Simulation summary

Crystal & Symmetry & Case & Method & Result & measured \\
\hline
cadmium phosphorus triselenide (Cd$_2$P$_2$Se$_6$) & R$\bar{3}$ & - & HSE06+D3 & computed band gap E$_g$ 2.29 eV & band gap = 2.29 eV \\
dimolybdenum nitride (Mo$_2$N) & P6$_3$/mmc & (20$\bar{2}$1)-oriented surface & r2SCAN meta-GGA & vacuum work function 4.56 eV & Mo2N (phase not stated): work function = 5.33 eV \\